Computed values

crystal & symmetry & system & functional & remark & result & experiment \\
\hline
ordered GaP$_{0.4}$As$_{0.2}$Sb$_{0.4}$ & Imm2, No. 44 & - & r2SCAN+D3(BJ) & - & average electron effective mass 0.08 m_0 & - \\
MgCo$_4$In$_3$ & P4/mmm, No. 123 & - & rVV10 & - & lowest optical-branch frequency at the BZ center (negative for an imaginary mode) 91.89 cm-1 & - \\
InGaAlSb$_3$ & P3m1, No. 156 & - & PET-MAD-S 1.6 (machine-learned potential) & - & E$_f$ -0.23 eV per atom & - \\
ordered CuAl$_{0.25}$Ga$_{0.75}$Te$_2$ & P1, No. 1 & - & DFT (PBEsol) & doubtful: the gap is so narrow that the bands may be inverted & direction-averaged hole mass m$_h$ (harmonic mean) 0.167 m_0 & - \\
Ta$_2$Se$_3$ & P2$_1$/m, No. 11 & +0.5% [100] uniaxial strain & OFR2 & - & computed energy gap 0.00 eV & - \\
C2N2 & Pbca & - & rev-vdW-DF2 & - & direction-averaged hole mass m$_h$ (harmonic mean) 3.284 m_0 & - \\
Pd$_2$CuIn & P4/mmm, No. 123 & +1% (110) biaxial strain & DFT (r2SCAN) & - & DOS within ~0.2 eV of E$_F$ 0.213 states/eV per atom; strain energy per atom 2.250 meV/atom; average in-plane normal stress (+ tensile, − compressive) 2.382 GPa & - \\
EuCo$_4$Sb$_3$ & P4/mmm, No. 123 & - & MS-PBEl & - & DOS within ~0.2 eV of E$_F$ 0.711 states/eV per atom; electron spin polarization in an energy window around E$_F$ 20.17 %; maximum atom-resolved spin moment 6.585 μB & - \\
CaMg5As4 & P-3m1 & -1% biaxial strain in the (0001) plane & DFT (r2SCAN) & - & average electron effective mass 0.38 m_0 & - \\
TaNbPd6 & P-6m2 & -2% biaxial strain in the (11-20) plane & hybrid DFT (HSE06) & - & DOS within ~0.2 eV of E$_F$ 0.388 states/eV per atom & - \\
C$_6$H$_{10}$Br$_2$N$_2$Pt & P2$_1$/c, No. 14 & P = 4 GPa & HSE06+D3 & - & density 3.798 g/cm^3; mean nearest-neighbour distance 1.260 Å; shortest Br–neighbor distance in the first coordination shell 2.274 Å; longest Br bond length in the first coordination shell 2.429 Å; relative change in volume ΔV/V$_0$ -19.20 % & - \\
CaMgMn$_4$O$_{10}$ & Amm2, No. 38 & - & DFT (PBEsol) & not the ground state & E$_f$ -1.81 eV per atom & - \\
V2Sn & I4/mmm & - & DFT (r2SCAN) & - & lattice parameter along the a axis 3.257 Å; c 8.882 Å; density 7.774 g/cm^3; mean nearest-neighbour distance 2.644 Å & - \\
Sr$_2$Cu$_6$Sn & C2/m, No. 12 & - & DFT (r2SCAN) & - & E$_f$ -0.07 eV per atom & - \\
C$_6$H$_4$S$_4$ & P-1, No. 2 & P = 1 GPa & r2SCAN+rVV10 & - & direction-averaged hole mass m$_h$ (harmonic mean) 2.022 m_0 & - \\
Li$_2$MnSnSe$_4$ & I-4, No. 82 & +3% biaxial strain in (110), no Poisson relaxation & DFT (PBEsol) & - & direction-averaged hole mass m$_h$ (harmonic mean) 1.238 m_0; maximum atom-resolved spin moment 4.157 μB; strain energy per atom 9.773 meV/atom; average in-plane normal stress (+ tensile, − compressive) 2.068 GPa & - \\
V$_5$W$_3$Pd$_4$ & I4mm, No. 107 & I4mm ordered phase, 67% dissimilar pairs & hybrid DFT (HSE06) & doubtful: it includes the strain energy of another functional's geometry & E$_{rel}$ (reference: I4mm ordering, 50% unlike pairs) -42.93 meV/atom & - \\
RhCo & R-3m & - & vdW-DF-cx & doubtful: it includes the strain energy of another functional's geometry & E$_f$ 0.10 eV per atom & - \\
Pb$_2$CSn & Ama2, No. 40 & +0.5% (001) biaxial strain & GAM & - & DOS within ~0.2 eV of E$_F$ 0.327 states/eV per atom & - \\
USn & P4/mmm, No. 123 & - & DFT (PBEsol) & - & polycrystalline longitudinal elastic wave velocity v$_l$ 2.916 km s⁻¹; isotropic aggregate V$_S$ 1.504 km s⁻¹; θ$_D$ from elastic constants 177.4 K & - \\
TiAlO3 & Pnma & - & SCAN & - & magnetic moment per atom 0.20 Bohr magnetons per atom & - \\
LiIrGe$_2$O$_6$ & R3, No. 146 & - & DFT (PBEsol) & - & E$_f$ -1.43 eV per atom & - \\
V4Ru4Zn3Cu & I4mm & - & DFT (PBEsol) & - & DOS within ~0.4 eV of E$_F$ 0.626 states/eV per atom & - \\
D019 Fe$_3$Ga & - & parallel (FM) spin order & TM & - & average volume per atom 11.7 Å³/atom & Fe3Ga (Pm-3m): volume 12.67 Å³/atom (diffraction) \\
Ti2Co3Ir & R-3m & - & PET-OMat-S (machine-learned potential) & - & average volume per atom 13.2 Å³/atom & - \\
Fe2Si & P-3m1 & - & WC & - & DOS within ~0.2 eV of E$_F$ 0.560 states/eV per atom; electron spin polarization in an energy window around E$_F$ 58.60 %; maximum atom-resolved spin moment 2.518 μB & - \\
Cd$_2$PtSn & Cmc2$_1$, No. 36 & +0.5% [001] uniaxial strain & DFT (PBEsol) & - & DOS within ~0.2 eV of E$_F$ 0.338 states/eV per atom & - \\
MnIr$_3$Al$_2$ & P-3m1, No. 164 & P = 15 GPa & DFT (r2SCAN) & - & average volume per atom 13.0 Å³/atom & - \\
Si$_6$H$_{22}$N$_2$O$_6$P$_2$ & P2$_1$/c, No. 14 & - & MACE-MPA-0+D3(BJ) (machine-learned potential) & doubtful: it relaxed to a cell whose proportions differ from the given one's by over 8% & E$_f$ -0.65 eV per atom & - \\
CaGaAsO & P6$_3$mc, No. 186 & +1.5% [0001]/[1-100] shear strain & PBEsol+D3(BJ) & - & computed energy gap 1.57 eV & - \\
Sn$_3$TiSSe$_7$ & Cm, No. 8 & - & r2SCAN+rVV10 & - & average volume per atom 25.2 Å³/atom & - \\
SnSb$_4$Se$_7$ & P-3m1, No. 164 & - & rev-vdW-DF2 & - & Hill shear modulus 25.13 GPa; polycrystalline Young's modulus (Hill) 62.38 GPa; c$_{11}$ 88.43 GPa; c$_{12}$ 24.24 GPa; c$_{13}$ 25.80 GPa; c$_{33}$ 47.49 GPa & - \\